{"compound": "TaWMo2Se8 (tantalum tungsten molybdenum selenide)", "space_group": "No. 8", "system": "+0.75% uniaxial strain along [001]", "method": "GFN1-xTB (tight binding)", "V/N [Å³ per atom]": 19}
{"compound": "ScCa2TaO6", "space_group": "Pmm2", "method": "MACE-MPA-0 (machine-learned potential)", "V/N [Å³ per atom]": 14}
{"compound": "LaTi2SbO6", "space_group": "No. 8", "method": "MACE-MPA-0 (machine-learned potential)", "V/N [Å³ per atom]": 13}
{"compound": "NbTe4", "space_group": "P4/mcc", "method": "r2SCAN", "V/N [Å³ per atom]": 30, "experiment": "volume 28.88 Å³/atom (diffraction)"}
{"compound": "TiNbN2", "space_group": "P4/mmm", "system": "+1.5% biaxial strain in the (001) plane", "method": "PET-MAD-S 1.6 (machine-learned potential)", "V/N [Å³ per atom]": 10}
{"compound": "In2GaAsSb2", "space_group": "No. 5", "system": "C2 order with 56% unlike pairs", "method": "vdW-DF-cx", "V/N [Å³ per atom]": 25}
{"compound": "orthorhombic PtGe", "method": "PBEsol", "V/N [Å³ per atom]": 16, "experiment": "volume 16.08 Å³/atom (diffraction)"}
{"compound": "Ge2SbAsTe5", "space_group": "No. 156", "method": "rev-vdW-DF2", "V/N [Å³ per atom]": 29}
{"compound": "InGaN2", "space_group": "P3m1", "system": "-0.75% biaxial strain in the (0001) plane", "method": "PET-OMAD-S (machine-learned potential)", "V/N [Å³ per atom]": 13}
{"compound": "fluorite-type SrF2", "method": "LDA", "V/N [Å³ per atom]": 15, "experiment": "volume 15.54 Å³/atom (diffraction)"}
{"compound": "CdSnZnO3 (cadmium tin zinc oxide)", "space_group": "No. 99", "method": "LDA", "V/N [Å³ per atom]": 15}
{"compound": "ordered Si2.25Ge0.75N4", "space_group": "No. 1", "system": "-0.5% biaxial strain in the (100) plane", "method": "r2SCAN", "V/N [Å³ per atom]": 11}
{"compound": "Mg5S3Se2", "space_group": "R3m", "method": "r2SCAN", "V/N [Å³ per atom]": 24}
{"compound": "zinc-blende GaSb", "space_group": "No. 216", "method": "SCAN", "V/N [Å³ per atom]": 28}
{"compound": "intermetallic RuPtCuAl3", "space_group": "No. 47", "method": "PBEsol", "V/N [Å³ per atom]": 16}
{"compound": "Ge2SbGaTe5", "space_group": "P3m1", "method": "PBE+rVV10L", "V/N [Å³ per atom]": 28}
{"compound": "intermetallic MnFe3", "space_group": "No. 123", "method": "PBEsol", "V/N [Å³ per atom]": 11}
{"compound": "Ni3S2", "space_group": "R32", "system": "-0.8% uniaxial strain along [11-20]", "method": "WC", "V/N [Å³ per atom]": 13, "experiment": "unstrained Ni3S2 (R32): volume 13.50 Å³/atom (diffraction)"}
{"compound": "Ag3AsSe3", "space_group": "No. 161", "method": "r2SCAN", "V/N [Å³ per atom]": 24, "experiment": "volume 23.06 Å³/atom (diffraction)"}
{"compound": "In4AlGaAs2Sb4", "space_group": "Cm", "system": "+1% biaxial strain in the (010) plane", "method": "PET-MAD-S 1.6 (machine-learned potential)", "V/N [Å³ per atom]": 31}
{"compound": "intermetallic BeAl", "space_group": "No. 187", "system": "at 8 GPa", "method": "LAK", "V/N [Å³ per atom]": 12}
{"compound": "NaBa2Ta3O10 (sodium barium tantalum oxide)", "space_group": "No. 123", "method": "r2SCAN", "V/N [Å³ per atom]": 15}
{"compound": "MgGeSSe", "space_group": "No. 160", "method": "PBEsol", "V/N [Å³ per atom]": 20}
{"compound": "ordered Mg0.5Cd0.5S", "space_group": "No. 166", "system": "-1.6% uniaxial strain along [11-20]", "method": "SevenNet-l3i5 (machine-learned potential)", "V/N [Å³ per atom]": 19}
{"compound": "Sc3TiN4", "space_group": "Pm-3m", "method": "r2SCAN", "V/N [Å³ per atom]": 11}
{"compound": "intermetallic NiFe", "space_group": "No. 59", "system": "-1% biaxial strain in the (001) plane", "method": "PBEsol", "V/N [Å³ per atom]": 11, "experiment": "unstrained NiFe (P4/mmm): volume 11.49 Å³/atom (diffraction)"}
{"compound": "PtSTe", "space_group": "No. 187", "method": "PBE+D3(BJ)", "V/N [Å³ per atom]": 20}
{"compound": "alpha-Si3N4", "method": "non-SCC DFTB (tight binding)", "V/N [Å³ per atom]": 10, "experiment": "volume 10.49 Å³/atom (diffraction)"}
{"compound": "SnSi5 (tin silicide)", "space_group": "No. 156", "system": "at 3 GPa", "method": "PBEsol", "V/N [Å³ per atom]": 21}
{"compound": "GaVCGe", "space_group": "No. 156", "method": "PET-OMat-S (machine-learned potential)", "V/N [Å³ per atom]": 16}
{"compound": "tetragonal SrRuO3", "space_group": "No. 140", "system": "-1.2% uniaxial strain along [110]", "method": "LDA", "V/N [Å³ per atom]": 12, "experiment": "unstrained SrRuO3 (Pnma): volume 12.08 Å³/atom (diffraction)"}
{"compound": "NbMoCo2", "space_group": "Cmmm", "method": "AM05", "V/N [Å³ per atom]": 13}